DFT results

Ag5Cu3 [P4/mmm, #123], -0.75% uniaxial deformation along [110] | r2SCAN+D4 | volume 15 Å³ per atom
NaAg2AlF6 [Fm-3m] | PBEsol | volume 12 Å³ per atom
V3C2 [R-3c] | HSE06 | bulk modulus 294 GPa
NaAu (sodium auride) [Fm-3m, #225] | optPBE-vdW (remark: without LO-TO splitting) | highest zone-center phonon frequency 140 cm⁻¹
Ni2Ge [P-62m] | PBEsol | formation energy -0.4 eV per atom [lab value: Ni2Ge (Pnma): formation enthalpy = -110.1 kJ/mol, or -0.3804 eV/atom]
CaPtSiGe2 [I4mm, #107], +2.4% biaxial strain parallel to (110) | WC | density of states within about 0.2 eV of the Fermi level 0.330 states/eV per atom
InAlAsBi [P-4m2, #115] | r2SCAN | volume 30 Å³ per atom
Hg3ZnSe2Te2 [R3m, #160] | optPBE-vdW | calculated band gap 0.0 eV
Ba2ScHfO6 [Fm-3m, #225] | SevenNet-l3i5 (machine-learned potential) (remark: without LO-TO splitting) | highest zone-center phonon frequency 735 cm⁻¹
GaAl3PAs3 [Cm, #8], -1.5% biaxial strain parallel to (010) | PET-OMAD-S (machine-learned potential) | volume 22 Å³ per atom
Sb2Se2Te [R-3m, #166], -2% uniaxial deformation along [11-20] | HSE06+D3(BJ) | volume 27 Å³ per atom [lab value: unstrained Sb2Se2Te (R3m): volume = 28.79 Å³/atom (diffraction)]
W3MoRu2 [Cmmm, #65] | optB88-vdW | density of states within about 0.2 eV of the Fermi level 0.822 states/eV per atom
Hg5SSe4 [R3m, #160] | PBEsol (remark: without LO-TO splitting) | highest zone-center phonon frequency 246 cm⁻¹
Ni2CuAl3 [Cmmm, #65] | HSE06 | elastic Debye temperature 514.9 K
MnBeGeSiAs4 [I-4, #82] | PBEsol+SOC | net magnetic moment 0.6 μB per atom
GaAl2As3 [Immm] | SCAN (remark: doubtful: it includes the strain energy of another functional's geometry) | formation energy -0.2 eV per atom
BAl3P3Sb [P3m1] | PBEsol | lowest optical phonon at the zone centre (negative if imaginary) 48.69 cm⁻¹
TaNb3CN [Imm2, #44] | OFR2 | density of states within about 0.2 eV of the Fermi level 0.777 states/eV per atom
Co2NbSi2 [I4/mmm, #139] | PET-OMat-S (machine-learned potential) | bulk modulus 199 GPa
MnGe4 [Im-3m, #229] | HSE06 (remark: doubtful) | volume 19 Å³ per atom
KCaBr3 (potassium calcium bromide) [Cmcm, #63] | optB88-vdW (remark: doubtful: it includes the strain energy of another functional's geometry) | formation energy -2.3 eV per atom
TaMo2Si2C5 [P3m1, #156] | r2SCAN | lowest optical phonon at the zone centre (negative if imaginary) 64.05 cm⁻¹
Co4CuAgAl2 [Cmmm, #65], +1.5% biaxial strain parallel to (001) | r2SCAN | lattice constant a 5.348 Å | lattice constant c 5.262 Å | density 7.453 g/cm³ | mean distance to the nearest neighbour 2.557 Å | shortest distance from Al to its first shell of neighbours 2.587 Å | longest distance from Al to its first shell of neighbours 2.674 Å
YCu3Ga2 [Cmmm] | LDA | density of states within about 0.2 eV of the Fermi level 0.362 states/eV per atom